DFT results

DFT-r2SCAN gives MgZrN2 (R-3m) a volume of 11.5 Å³ per atom.
r2SCAN+rVV10 gives triclinic BiCuW2O8 (P-1, triclinic) a volume of 13.1 Å³ per atom. As measured, BiCuW2O8 (P1) has a volume of 13.12 Å³/atom (diffraction).